Simulation summary

When Si3GeC2 (C2) is calculated with DFT (PBE), the density of states within about 0.4 eV of the Fermi level is 0.198 states/eV per atom.
We ran DFT (PBEsol) on a neutral Cs-site vacancy in Cs2SiF6 (Fm-3m) (36-site supercell) and found that its net spin moment of the cell is 1 μB and its largest spin moment on one atom is 0.044 μB.
When a neutral H interstitial in Zr2CS MAX phase (P63/mmc) (32-atom cell) is calculated with DFT (PBEsol), the largest shift of a host atom is 0.179 Å.
We ran DFT (PBE) on Ba4Zr2SnPbO12 (I4/mmm) and found that its bulk modulus is 134 GPa.
We ran SevenNet-0 (machine-learned potential) on the (010) surface of Ba2BiTaO6 (C2/m) (9.1 Å film) and found that its surface energy is 0.7 J/m².
We ran RPBE on a neutral N-site vacancy (site 2 of 2) in β-Si3N4 (28-site supercell) (remark: doubtful) and found that its net spin moment of the cell is 0.444 μB and its largest spin moment on one atom is 0.127 μB.
When HfPtSi (Pnma) is calculated with DFT (PBEsol), the lattice constant a is 6.525 Å, the lattice constant b is 3.865 Å and the lattice constant c is 7.494 Å. In the lab, it shows a = 6.544, b = 3.88, c = 7.5 Å (X-ray diffraction, on the paper's own axes).
When a neutral Y-site vacancy in CaCu5-type YCu5 (P6/mmm) (36-site supercell) is calculated with DFT (r2SCAN), the density of states within about 0.4 eV of the Fermi level is 0.460 states/eV per atom.
We ran DFT (LDA) on the (100) surface of InAl3As4 (I4/mmm) (8.1 Å film) (remark: doubtful: it includes the strain energy of another functional's geometry) and found that its surface energy is 0.6 J/m².
We ran MACE-MPA-0 (machine-learned potential) on the (100) surface plane of polar orthorhombic ZrO2 (7.9 Å thick film) and found that its surface energy is 0.9 J/m². Experimentally, ZrO2 (amorphous) has a mean surface energy of 0.5 J/m² (surface in air, drop solution calorimetry).
When Al on the Pb site in CaPbF4 (R-3m) (-1% biaxial strain in the (0001) plane (cubic {111}), 1 in 4 substituted) is calculated with DFT (PBE), the computed widest gap near the Fermi level is 3.825 eV and the computed gap between filled and empty levels is 0.000 eV.
We ran DFT (LDA) on the (010) surface plane of GeSe2 (Fdd2) (15.5 Å thick film) and found that its computed band gap is 1.3 eV. When bulk GeSe2 (amorphous) is measured, the optical gap is 2.1 eV (298 K).
We ran DFT (PBEsol) on the (11-20) surface plane of CsRbH2 (R-3m) (4.3 Å thick film) and found that its ionization potential is 3.2 eV.
We ran DFT (PBE) on Sc substituting for Zr in Hf3Zr2C5 (R-3m) (16.7% Sc) and found that its density of states within about 0.4 eV of the Fermi level is 0.164 states/eV per atom.
When the (110) surface plane of Na3Bi (Fm-3m) (10.7 Å thick film) is calculated with DFT (PBEsol), the surface energy is 0.4 J/m².
When a neutral N-site vacancy (next to 1 Ge and 2 Si) in GeSi5N8 (I-4) (28-site supercell) is calculated with DFT (PBE), the net spin moment of the cell is 1 μB and the largest spin moment on one atom is 0.164 μB.